Simulation summary

Ag2Al [Cm] | DFT (r2SCAN) | atomic volume 16.6 Å³ per atom
AuAl8 [I4/mmm] | EAM (force field) | atomic volume 16.7 Å³ per atom
Ti₄Fe₄Co₃IrIn₄ [P-43m, No. 215] | DFT (r2SCAN) | atomic volume 13.9 Å³ per atom
CsRbMgI₄ [I4mm, No. 107] | vdW-DF2 | atomic volume 47.7 Å³ per atom
BiSb5Se9 [P31m] | PET-MAD-S 1.6+D3(BJ) (machine-learned potential) | atomic volume 27.7 Å³ per atom
chalcopyrite lithium gallium selenide | PET-MAD-S 1.6+D3(BJ) (machine-learned potential) | atomic volume 22.9 Å³ per atom [measured: LiGaSe2 (Pna21): volume 22.98 Å³/atom (diffraction)]
Ca₂MgPt₂ [Immm, No. 71] | PET-OMat-S (machine-learned potential) | atomic volume 22.4 Å³ per atom
Zn8InGa3Mg4 [P-1] | DFT (r2SCAN) | atomic volume 17.2 Å³ per atom
Rb5AgAs2 [R-3m] | DFT-PBEsol | atomic volume 35.2 Å³ per atom
CeOsSi₃ [I4mm, No. 107] | DFT (r2SCAN) | atomic volume 17.6 Å³ per atom
Hf₆HgBi₂ [P-62m, No. 189] | PET-OMAD-S (machine-learned potential) | atomic volume 22.0 Å³ per atom
ordered Rb₀.₅K₁.₅SnI₆ [P1, No. 1] | MACE-MPA-0 (machine-learned potential) | atomic volume 45.2 Å³ per atom
Zr₄IrPt₃Ga₂Al₂ [Imm2, No. 44] | PET-OMAD-S (machine-learned potential) | atomic volume 16.8 Å³ per atom
Sc2CrMnCSi2 [Cm] | SevenNet-l3i5 (machine-learned potential) | atomic volume 14.2 Å³ per atom
ordered Al₀.₅Ga₀.₅P₀.₇₅Sb₀.₂₅ [Cm, No. 8] | PET-OMat-S (machine-learned potential) | atomic volume 22.9 Å³ per atom
Sc₃Rh₂Sn [P4/mmm, No. 123] | DFT-PBEsol | atomic volume 18.2 Å³ per atom
La₂Ni₄Sb₂CN [C2/m, No. 12] | DFT (r2SCAN) | atomic volume 16.6 Å³ per atom
Mo₂Ir₃Pt₃ [Pm, No. 6] | DFT-PBEsol | atomic volume 14.6 Å³ per atom
SrRh₂Zn [R-3m, No. 166] | DFT (r2SCAN) | atomic volume 22.2 Å³ per atom
Ti₄PbSiN₂ [P2/m, No. 10] | HISS | atomic volume 13.5 Å³ per atom
Rh₅Pt₄ [I4/mmm, No. 139] | DFT-PBEsol | atomic volume 14.2 Å³ per atom
LiCu3ZrTe4 [P-43m] | DFT (r2SCAN) | atomic volume 26.2 Å³ per atom
Fe₂Pt₂PdNi₂ [C2/m, No. 12] | MACE-MPA-0 (machine-learned potential) | atomic volume 13.4 Å³ per atom
YCo₂Ir₃ [Cmmm, No. 65] | MACE-MPA-0 (machine-learned potential) | atomic volume 16.0 Å³ per atom